Calculations on AlBNP (P-6m2) (-1% uniaxial strain along [11-20]) with HSE06@PBE yield a calculated lowest direct bandgap of 0.782 eV.

Calculations on Li2SrGeS4 (#121) (+1.6% biaxial strain in the (001) plane) with PBE0@PBE yield a calculated lowest direct bandgap of 3.872 eV. When unstrained Li2SrGeS4 (I-42m) is measured, the optical gap is 3.75 eV (at an unstated temperature, from the absorption edge).